DFT results

DFT-PBEsol gives LaAgSb2 (lanthanum silver antimonide) in P4/nmm (at a pressure of 2 GPa) a volume of 24.8 Å³/atom.
As measured, unstrained CdTe (F-43m) has a volume of 34.01 Å³/atom (diffraction). revPBE+D3(BJ) predicts that zinc-blende CdTe in F-43m (-1.5% equibiaxial strain in (001)) has a volume of 33.9 Å³/atom.
Experiment gives AgCl6Cs2In (Fm-3m) a volume of 28.68 Å³/atom (213 K, diffraction). DFT-PBEsol gives AgCl6Cs2In double perovskite in Fm-3m a volume of 28.0 Å³/atom.
Experimentally, ScAg (Pm-3m) has a volume of 19.86 Å³/atom (diffraction). DFT-PBEsol predicts that B2 ScAg in Pm-3m has a volume of 19.4 Å³/atom.
DFT-r2SCAN gives AlB2-type NbB2 in P6/mmm a volume of 9.2 Å³/atom.
As measured, unstrained AlSb (F-43m) has a volume of 28.86 Å³/atom (diffraction). PET-OMat-S (machine-learned potential) predicts that cubic AlSb (+1.5% [111] uniaxial strain) has a volume of 30.5 Å³/atom.
In the lab, NbAs (I41md) shows a volume of 17.39 Å³/atom (diffraction). PET-OMAD-S (machine-learned potential) predicts that NbAs (niobium arsenide) in I41md has a volume of 17.2 Å³/atom.
Measurements on CuTi (P4/nmm) find a volume of 14.22 Å³/atom (diffraction). MACE-MPA-0 (machine-learned potential) gives gamma-CuTi a volume of 14.4 Å³/atom.
PET-OMAD-S (machine-learned potential) predicts that STe3Zn4 in P-43m has a volume of 25.6 Å³/atom.
DFT-PBEsol predicts that SnSi3 (tin silicide) in Fmm2 (-0.5% equibiaxial strain in (001)) has a volume of 24.4 Å³/atom.
Experiment gives Nb (Im-3m) at ambient pressure a volume of 18.07 Å³/atom (diffraction). DFT-r2SCAN predicts that Nb in Im-3m (at 12 GPa) has a volume of 17.0 Å³/atom.
Experiment gives unstrained O2Sn (P42/mnm) a volume of 11.92 Å³/atom (diffraction). rigid-ion Morse (force field) gives cassiterite (O2Sn) (+1% [001] uniaxial strain) a volume of 12.0 Å³/atom.
PET-OMat-S+D3(BJ) (machine-learned potential) gives GaAlO3 (gallium aluminum oxide) in R3m (-0.5% equibiaxial strain in (0001)) a volume of 10.4 Å³/atom.
In experiments on unstrained PdTe2 (P-3m1), the volume is 23.90 Å³/atom (113 K, diffraction). DFT-PBE gives CdI2-type PdTe2 (+1.2% equibiaxial strain in (0001)) a volume of 26.2 Å³/atom.
PET-OMat-S+D3(BJ) (machine-learned potential) gives 2H-S2Sn in P-3m1 (at a pressure of 1.5 GPa) a volume of 21.6 Å³/atom.
Experiment gives unstrained CSi (F-43m) a volume of 10.35 Å³/atom (diffraction). PBE+D3 predicts that 3C-CSi (-1% [110] uniaxial strain) (remark: doubtful) has a volume of 10.3 Å³/atom.
PET-MAD-S 1.6 (machine-learned potential) predicts that KMgAs (potassium magnesium arsenide) in P4/nmm has a volume of 26.8 Å³/atom.
DFT (LDA) predicts that intermetallic Li2CuPb in F-43m has a volume of 15.6 Å³/atom.
Experimentally, CaGaN (P4/nmm) has a volume of 16.05 Å³/atom (diffraction). SevenNet-l3i5 (machine-learned potential) gives CaGaN in P4/nmm a volume of 16.3 Å³/atom.
As measured, unstrained ClNa (Fm-3m) has a volume of 22.43 Å³/atom (298 K, diffraction). PET-OMat-S (machine-learned potential) gives rock-salt ClNa in Fm-3m (+1.6% [110] uniaxial strain) a volume of 23.3 Å³/atom.
Experimentally, SrSe (Fm-3m) has a volume of 30.23 Å³/atom (diffraction). DFT (LDA) predicts that rock-salt SrSe in Fm-3m has a volume of 28.9 Å³/atom.
In experiments on Ag2O (Pn-3m), the volume is 17.50 Å³/atom (diffraction). PET-OMAD-S (machine-learned potential) predicts that cubic Ag2O has a volume of 17.4 Å³/atom.
Experimentally, TeZn (P63mc) has a volume of 27.59 Å³/atom (diffraction). DFT-r2SCAN gives wurtzite TeZn a volume of 28.3 Å³/atom.
Measurements on unstrained AsNi (P63/mmc) find a volume of 14.07 Å³/atom (diffraction). revPBE predicts that nickeline (AsNi) (-2% equibiaxial strain in (0001)) has a volume of 14.8 Å³/atom.